Simulation summary

| Crystal | Symmetry | Case | Method | Volume per atom [Å^3/atom] | observed |
|---|---|---|---|---|---|
| Ga2Al2Sb3P | P3m1 | -1.5% biaxial strain in the (0001) plane | PET-OMat-S (machine-learned potential) | 27 | - |
| Cd₂I₃Cl | R-3m | - | PBE+D3(BJ) | 34 | - |
| In₃AuSn | Cm | - | GGA-PBEsol | 25 | - |
| HfGeO₄ | Cmmm | - | LDA | 11 | HfGeO4 (I41/a): volume 10.34 Å³/atom (diffraction) |
| La₃Sn | Pm-3m | - | r²SCAN+D3(BJ) | 31 | volume 33.65 Å³/atom (diffraction) |
| LiPt₄Au₂Cd | Pmmm | (001) in-plane biaxial strain of +2.4% | GGA-PBE | 17 | - |
| Ba6SnSiO10 | I-42m | - | GGA-PBEsol | 17 | - |
| In₂AlAs₂Sb | P3m1 | pressurized to 1 GPa | r²SCAN | 28 | - |